Calculated properties

K$_{3}$Fr$_{2}$I$_{2}$Br$_{3}$ (space group C2/m) was studied in DFT (PBEsol), where its minimum optical phonon frequency ω$_{min}$ at the Γ point (imaginary modes negative) equals 21.92 cm^-1, its mean electronic dielectric constant ε$_{∞}$ equals 2.795 and its mean long-wavelength refractive index equals 1.672.

Within DD-RSH-CAM, Pb$_{2}$Lu$_{2}$O$_{7}$ (space group Fd-3m) is found to have a calculated E$_{g}$ of 3.1 eV.

Within DFT (r2SCAN), ScSrNaF$_{6}$ (space group P312) (remark: doubtful: two programs disagree under PBEsol; without LO-TO splitting) is found to have a highest optical phonon frequency at Γ of 506 cm^-1.

tetragonal PbTiO3 (space group P4mm) (+0.75% uniaxial strain along [110]) was studied in WC, where its atomic volume equals 12 Å^3/atom. Measurements on unstrained PbTiO3 (P4mm) find a volume of 12.62 Å³/atom (298 K, diffraction).

ZnHg$_{2}$Cd$_{2}$S$_{5}$ (space group R3m) was studied in DFT (r2SCAN) (remark: doubtful), where its lattice contribution to the c-axis thermal conductivity at room temperature equals 0.614 W/(m·K).

Within DFT (PBEsol), CaCsCO$_{3}$F (space group P-6m2) (lattice fixed to that of CsSrCO$_{3}$F) is found to have a calculated E$_{g}$ of 4.2 eV.

Sn$_{2}$ZrS$_{3}$Se$_{3}$ (space group P3m1) was studied in rVV10, where its formation energy equals -0.7 eV/atom.

HgS (space group P42/mnm) was studied in PET-OMAD-S (machine-learned potential), where its formation energy equals -0.2 eV/atom. In the lab, HgS (P3121) shows a formation enthalpy of -58.2 kJ/mol (298 K, red form).

Within DFT (r2SCAN), Zn$_{4}$S$_{3}$Te (space group R3m) (uniaxial strain ε = -1.5% along [0001]) (remark: without LO-TO splitting) is found to have a highest optical phonon frequency at Γ of 341 cm^-1.

CuIn$_{2}$Pd$_{5}$ (space group I4/mmm) was studied in SevenNet-0 (machine-learned potential) (remark: without LO-TO splitting), where its highest optical phonon frequency at Γ equals 192 cm^-1.

zinc(II) oxide ((10-10) in-plane biaxial strain of +1.2%) was studied in hybrid DFT (HSE06), where its calculated E$_{g}$^dir equals 2.436 eV, its strain energy per atom equals 2.191 meV/atom and its mean biaxial stress (tension positive) equals 2.440 GPa. Measurements on unstrained ZnO (hexagonal, P63mc) find a band gap of 3.35 eV.

InHf$_{4}$GeN$_{2}$ (space group P-6m2) (lattice fixed to that of Hf$_{4}$InSnN$_{2}$) was studied in HSEsol, where its calculated E$_{g}$ equals 0.0 eV.

Zn$_{2}$CdMgS$_{4}$ (space group P3m1) was studied in DFT (PBEsol), where its minimum optical phonon frequency ω$_{min}$ at the Γ point (imaginary modes negative) equals 41.72 cm^-1, its mean electronic dielectric constant ε$_{∞}$ equals 5.594, its κ$_{l}$,avg (300 K) equals 9.221 W/(m·K), its phonon thermal conductivity perpendicular to the c-axis at room temperature equals 10.67 W/(m·K), its lattice contribution to the c-axis thermal conductivity at room temperature equals 6.325 W/(m·K) and its average κ$_{L}$ at room temperature (isotopically pure) equals 9.553 W/(m·K).

Pd$_{2}$Nb (space group Immm) ((100) in-plane biaxial strain of -1%) was studied in LAK, where its DOS near E$_{F}$ (about ±0.2 eV) equals 0.570 states/eV per atom and its Fermi-surface average of v$_{F}$ equals 5.666 10⁵ m/s.

Within DFT (r2SCAN), InB$_{3}$AsSb$_{3}$ (space group P3m1) is found to have an atomic volume of 21 Å^3/atom.

Within r2SCAN-L, Cu$_{3}$RhHf$_{2}$ (space group P4mm) is found to have an atomic volume of 15 Å^3/atom.

Within PBEsol+DMFT, ReFeB2 (space group Amm2) is found to have a maximum long-time d-shell magnetic moment in the paramagnetic phase of 1.015 μB, a maximum equal-time d-shell moment of 1.940 μB and a quasi-particle mass in units of the bare band mass of 2.181.

MoZnN$_{2}$ (space group P6$_{3}$/mmc) was studied in DFT (r2SCAN) (remark: without LO-TO splitting), where its highest optical phonon frequency at Γ equals 739 cm^-1.

Ag$_{3}$PtSc$_{4}$ (space group P4/mmm) was studied in DFT (r2SCAN), where its atomic volume equals 19 Å^3/atom.

AlIn$_{4}$CuS$_{8}$ (space group P-42m) was studied in DFT (PBEsol) (remark: without LO-TO splitting), where its highest optical phonon frequency at Γ equals 437 cm^-1.

Sn3Si6C (space group Imm2) (at 1 GPa) was studied in hybrid DFT (HSE06), where its atomic volume equals 21 Å^3/atom.

Within r2SCANh, MgCdO2 (space group Pmmn) is found to have a calculated E$_{g}$^dir of 2.982 eV.

Within DFT (PBEsol), Tl$_{2}$Na$_{2}$Se$_{5}$S (space group Cm) is found to have a density of 5.542 g cm⁻³, an average nearest-neighbor distance ⟨d$_{NN}$⟩ of 2.629 Å, an a-axis length of 10.13 Å, a lattice parameter b of 7.439 Å, a c of 8.231 Å and a β angle of the conventional unit cell of 121.6 degrees.

BiCo$_{4}$In$_{4}$Sb$_{3}$ (space group P-43m) was studied in DFT (PBEsol), where its atomic volume equals 19 Å^3/atom.

In$_{4}$N$_{3}$Sb (space group R3m) was studied in DFT (PBEsol), where its DOS near E$_{F}$ (about ±0.2 eV) equals 0.210 states/eV per atom.

Within hybrid DFT (HSE06), CdSe (space group R3m) is found to have a calculated E$_{g}$ of 1.5 eV. In the lab, CdSe (phase not stated) shows a band gap of 1.8 eV (bulk value).

Within GW (G₀W₀@r2SCAN), PdK$_{2}$Se$_{2}$ (space group Immm) is found to have a calculated E$_{g}$ of 2.1 eV.

Within r2SCAN+D4, monoclinic indium monoselenide (space group C2/m) is found to have a calculated E$_{g}$ of 1.3 eV. In experiments on InSe (R3m), the band gap is 1.26 eV (300 K, Photoluminescence).

Within DFT (PBEsol), Pt$_{2}$Mn$_{3}$ (space group P4/mmm) (remark: not the ground state; doubtful) is found to have a density of 13.54 g cm⁻³, an average nearest-neighbor distance ⟨d$_{NN}$⟩ of 2.606 Å, an a-axis length of 2.813 Å, a c of 17.20 Å and an average distance from the Pt site to the atoms in its nearest-neighbour shell of 2.774 Å.

Within EV93, Pb$_{7}$MgSSe$_{7}$ (space group P3m1) is found to have a directionally averaged hole effective mass (harmonic mean) of 0.301 m_0.

CdPbSe$_{2}$ (space group R3m) (lattice fixed to that of HgCdSe$_{2}$) was studied in HISS+SOC, where its calculated E$_{g}$ equals 1.0 eV.

BiSrK (space group F-43m) was studied in DFT (r2SCAN), where its formation energy equals -0.8 eV/atom.